Simulation summary

Compound & Space group & Case & Functional & Result & experiment \\
\hline
Al$_2$CaSi$_2$ & P$\bar{3}$m1, no. 164 & - & PBEsol+D3 & atomic volume 20 A^3/atom & volume 21.11 Å³/atom (diffraction) \\
ZrSiC$_2$ & P3m1, no. 156 & biaxially strained by +1.6% in the (0001) plane & DFT-PBEsol & electron band mass 0.71 m0 & - \\